Computed values

At the RPBE level, O6Pb2RuTi in I4/m shows a magnetic moment per atom of 0.2 μB/atom.
At the HSE level, Al2SeS in P-6m2 (P-6m2 order with 33% unlike pairs) shows a calculated bandgap energy of 1.9 eV.
According to GGA-PBEsol, thortveitite (scandium disilicate) has a calculated minimum vertical band gap of 4.595 eV.
At the MACE-MPA-0 (machine-learned potential) level, Al3Ni3YZr2 in Imm2 (ε_biax = +2.4% in the (001) plane, all other strains zero) shows a strain energy per atom of 14.95 meV atom⁻¹ and an average in-plane normal stress (+ tensile, − compressive) of 5.585 GPa.
At the GGA-PBEsol level, AlAs6Ga7P2 in R3 shows a lattice parameter along the a axis of 9.701 Å, a unit-cell edge length c of 11.90 Å, a density of 5.273 g/cm^3 and an average nearest-neighbor distance of 2.392 Å.
According to PET-OMat-S (machine-learned potential), Nb8Ni2GaSi in P422 has a bulk modulus B of 177 GPa.
According to GGA-PBEsol, ordered Na0.5Li0.5S in P63/mmc (-1.5% (0001) biaxial strain) has a relative change in the (0001) interplanar spacing of 0.779 %.
At the rigid-ion Morse (force field) level, tetragonal perovskite barium titanate (+0.75% (001) biaxial strain) (remark: doubtful; without LO-TO splitting) shows an ω_max(Γ) of 643 cm^-1. Experimentally, unstrained BaTiO3 (P4mm) has a highest zone-centre phonon of 519 cm⁻¹ (polycrystal, Raman).
At the GGA-PBE level, a 2D slab of Nb2S8TaV (in-plane εxx = εyy = -1.2%) shows a calculated bandgap energy of 0.0 eV.
At the DFT-LDA level, CoMnNiW in Fmmm (+1.5% (001) biaxial strain) shows a lattice parameter along the a axis of 5.015 Å, a b-axis lattice constant of 7.449 Å, a unit-cell edge length c of 9.796 Å, a density of 12.94 g/cm^3, an average nearest-neighbor distance of 2.387 Å and a smallest first-neighbour distance of tungsten of 2.418 Å.
According to GGA-PBE, FeNiO6Si2 in R-3 (-1% (0001) biaxial strain) has a relative change in the (0001) interplanar spacing of 0.950 %.
At the HSE level, Al2LaO6Y in Imm2 shows a calculated bandgap energy of 5.8 eV.
At the r²SCAN level, LiZn in Fd-3m shows a N(E) within ~0.2 eV of EF of 0.291 states/eV per atom, an average Fermi velocity of 10.67 10⁵ m/s, a G_VRH of 30.15 GPa, a Hill Young's modulus EH of 74.26 GPa, a C11 of 64.28 GPa and a C12 of 36.96 GPa.
According to GGA-PBE, stishovite (silica) has a lattice parameter along the a axis of 4.234 Å, a unit-cell edge length c of 2.693 Å, a density of 4.133 g/cm^3, an average nearest-neighbor distance of 1.775 Å, a smallest first-neighbour distance of oxygen of 1.775 Å and a maximum distance from O to its first-shell neighbors of 1.837 Å. In the lab, it shows a = 4.181, c = 2.667 Å (300 K, diffraction) and a density of 4.2874 g/cm³ (stishovite, 298 K, X-ray diffraction).
At the GGA-PBE level, Mn2Sb2Yb in P-3m1 (-2% (0001) biaxial strain) shows a magnetic moment per atom of 0.0 μB/atom.
According to GGA-PBEsol, GeSSeSn in P3m1 (remark: doubtful) has a unit-cell edge length c of 7.707 Å.
At the GGA-PBEsol level, BiGaInSb in R3m (+3% (10-10) biaxial strain) shows a N(E) within ~0.2 eV of EF of 0.126 states/eV per atom, a strain energy per atom of 12.16 meV atom⁻¹ and an average in-plane normal stress (+ tensile, − compressive) of 1.958 GPa.
At the r²SCAN level, MgS2Se2Zn3 in Pm shows a calculated bandgap energy of 2.2 eV.
According to PW91, ditungsten nitride in P-31m (-1% (0001) biaxial strain) (remark: doubtful) has a N(E) within ~0.2 eV of EF of 0.590 states/eV per atom.
At the GGA-PBE level, Cd2S2SeZn in P3m1 shows a density of 4.751 g/cm^3, an average nearest-neighbor distance of 2.482 Å, a lattice parameter along the a axis of 4.146 Å, a unit-cell edge length c of 10.17 Å and an average nearest-neighbor distance at the 4-coordinate Zn site of 2.478 Å.
At the SevenNet-l3i5 (machine-learned potential) level, CuNi2PdSn4 in P2/m shows a volume of 19 Å3/atom.
According to r²SCAN, Co in Fm-3m (+1% biaxial strain in the (110) plane) has a N(E) within ~0.2 eV of EF of 0.652 states/eV per atom, an average Fermi velocity of 5.499 10⁵ m/s, an electron spin polarization in an energy window around EF of -61.95 % and a maximum spin magnetic moment on a single atom of 1.996 Bohr magnetons. In the lab, Co (cubic close-packed (fcc), nanocrystalline, Fm-3m) shows an ordered moment of 1.8 μB (film, 21.6 nm, for Co, 300 K, SQUID magnetometry).
According to GGA-PBEsol, a 2D slab of hafnium silicon telluride (in-plane εxx = εyy = +1%) (remark: doubtful) has a N(E) within ~0.2 eV of EF of 0.310 states/eV per atom.
According to GGA-PBEsol, AlLiP3V in Ama2 has a volume of 18 Å3/atom.
At the PBEsol+D3(BJ) level, GeSe6SiSn in P2 (remark: doubtful: the gap is so narrow that the bands may be inverted) shows an electron effective mass m* of 0.08 mₑ.
At the PBE+D3(BJ) level, Mo3S3Se5W in P3m1 (ε_biax = +3% in the (0001) plane, all other strains zero) shows a calculated minimum vertical band gap of 0.947 eV.
According to PET-OMAD-S (machine-learned potential), β-germanium nitride in P63/m (+2.25% strain applied along the [1-100] axis) has a strain energy per atom of 4.019 meV atom⁻¹ and a uniaxial tensile stress (negative in compression) of 4.728 GPa.
At the SCAN level, In2GaAlN4 in P3m1 shows a calculated minimum vertical band gap of 0.966 eV.
According to GGA-PBEsol, Al2B4N3PSb2 in Pm has a density of 4.235 g/cm^3, an average nearest-neighbor distance of 1.771 Å, a lattice parameter along the a axis of 6.494 Å, a b-axis lattice constant of 2.865 Å, a unit-cell edge length c of 8.805 Å and a lattice angle β of the conventional cell of 98.01 degrees.
At the GGA-PBE level, Mg5Zn2O7 in I4/mmm (remark: without LO-TO splitting) shows an ω_max(Γ) of 639 cm^-1.
According to revPBE+D3(BJ), disilicon dinitride oxide in Cmc21 (+1% (001) biaxial strain) has a calculated minimum vertical band gap of 5.336 eV.
At the GGA-PBE level, CeNiSi2 in Cmcm (-3% (001) biaxial strain) shows a volume of 16 Å3/atom.